| Formula | Space group | System | Functional | Remark | Result | measured |
|---|---|---|---|---|---|---|
| cubic FeIr7 intermetallic | #225 | - | r2SCAN-L | - | magnetic moment per atom 0.00 μB per atom | - |
| β-Cl3NY2 | - | - | HSE06 | - | computed minimum direct band gap 3.774 eV | - |
| trigonal Mn2Co3Sn intermetallic | #164 | - | MACE-MPA-0 (machine-learned potential) | without LO-TO splitting | ω_max(Γ) 254 1/cm | - |
| hexagonal B2F3I3 | #174 | at p = 1 GPa | SevenNet-l3i5+D3(BJ) (machine-learned potential) | - | volume 25.4 Å^3/atom | - |
| orthorhombic AsCa4K4P3 | #25 | - | PBEsol | - | volume 31.0 Å^3/atom | - |
| NaLaZr2O6 | R3 | - | HSE06 | - | enthalpy of formation -3.36 eV atom⁻¹ | - |
| tetragonal AgCuHgSnTe4 | #82 | - | SevenNet-0 (machine-learned potential) | - | G_Hill 8.74 GPa; E_Hill 24.45 GPa; elastic stiffness c11 49.27 GPa; elastic stiffness c12 37.62 GPa; elastic stiffness c13 36.25 GPa; elastic stiffness c33 45.34 GPa | - |
| orthorhombic strontium vanadium oxide (SrV10O15) | #64 | +2% uniaxial strain parallel to [010] | PBEsol | - | maximum local spin moment 1.224 μ_B; E(ε) − E(0) 2.897 meV/atom; uniaxial tensile stress (negative in compression) 4.215 GPa | - |
| Mn2Ni2PdCu | I4mm | - | PBEsol | - | D(E) averaged from about 0.4 eV below to about 0.4 eV above E_F 0.606 states/eV per atom; spin polarization near the Fermi level -1.67 %; maximum local spin moment 3.580 μ_B; energy relative to the I4/mmm ordering with 67% unlike pairs 3.246 meV/atom | - |
| triclinic C12H16Cl2AuN4O2 | #2 | - | rVV10 | - | volume 10.0 Å^3/atom | - |
| monoclinic magnesium vanadium oxide (Mg5VO6) | #12 | - | r2SCAN | - | G_Hill 131.0 GPa; E_Hill 314.5 GPa; maximum local spin moment 2.610 μ_B; ν (Hill average) 0.200; polycrystalline longitudinal elastic wave velocity v_l 9.399 km s⁻¹; shear sound speed (polycrystalline) 5.756 km s⁻¹ | - |
| orthorhombic AuCuCoSn intermetallic | #40 | - | PBEsol | - | D(E) averaged from about 0.2 eV below to about 0.2 eV above E_F 0.701 states/eV per atom; spin polarization near the Fermi level -36.49 %; maximum local spin moment 0.999 μ_B | - |
| cubic Co7Pt intermetallic | #225 | - | PBEsol+SOC | - | D(E) averaged from about 0.2 eV below to about 0.2 eV above E_F 1.153 states/eV per atom; maximum local spin moment 1.764 μ_B; maximum absolute m_orb over all atomic sites 0.077 μ_B | - |
| orthorhombic LaCoSn4 intermetallic | #63 | - | LDA | - | D(E) averaged from about 0.4 eV below to about 0.4 eV above E_F 0.626 states/eV per atom | - |
| Ni3Cu3Ga2 | Pmmm | - | PBEsol | - | D(E) averaged from about 0.2 eV below to about 0.2 eV above E_F 0.348 states/eV per atom; G_Hill 76.36 GPa; E_Hill 201.0 GPa; ν (Hill average) 0.316; polycrystalline longitudinal elastic wave velocity v_l 5.550 km s⁻¹; shear sound speed (polycrystalline) 2.880 km s⁻¹ | - |
| tetragonal hafnium magnesium titanium phosphide (HfMgTi2P2) | #107 | - | r2SCAN | - | G_Hill 59.51 GPa; E_Hill 154.7 GPa; elastic stiffness c11 155.9 GPa; elastic stiffness c12 106.8 GPa; elastic stiffness c13 102.5 GPa; elastic stiffness c33 243.1 GPa | - |
| monoclinic Ca5Cd intermetallic | #12 | - | r2SCAN | - | ⟨d⟩ from the Cd site to its 8 NNs 3.355 Å | - |
| monoclinic AsFO | #4 | - | M08-SO | - | computed minimum direct band gap 8.150 eV | - |
| InAl4AsSb4 | Imm2 | on the lattice of GaAl4AsSb4 | PBEsol | - | hole conductivity effective mass (directional harmonic mean) 0.175 m_0 | - |
| C40 VSi2 | P6222 | -1% uniaxial strain along [0001] | r2SCAN | - | volume 12.4 Å^3/atom | unstrained VSi2 (P6422): volume = 12.82 Å³/atom (diffraction) |
| tetragonal gallium aluminum arsenide (Ga2AlAs3) | #119 | +2.4% biaxial strain parallel to (001) | PET-OMat-S (machine-learned potential) | - | volume 24.3 Å^3/atom | - |
| rhombohedral lead cadmium telluride (PbCd4Te5) | #160 | - | r2SCAN | - | a 4.655 Å; c 59.91 Å; ρ 5.737 g cm⁻³; average nearest-neighbour interatomic distance 2.867 Å | - |
| trigonal C4Hf2SiTi | #156 | P3m1-ordered, unlike-pair fraction 20% | HSE06 | - | a 3.398 Å; c 10.95 Å; ρ 7.293 g cm⁻³; average nearest-neighbour interatomic distance 2.016 Å | - |
| alpha-Bi2O3 | P21/c | -2% uniaxial strain along [100] | GW (G0W0 from HSE06) | - | computed electronic band gap 3.56 eV | unstrained Bi2O3 (α, P21/c): band gap = 2.84 eV (powder) |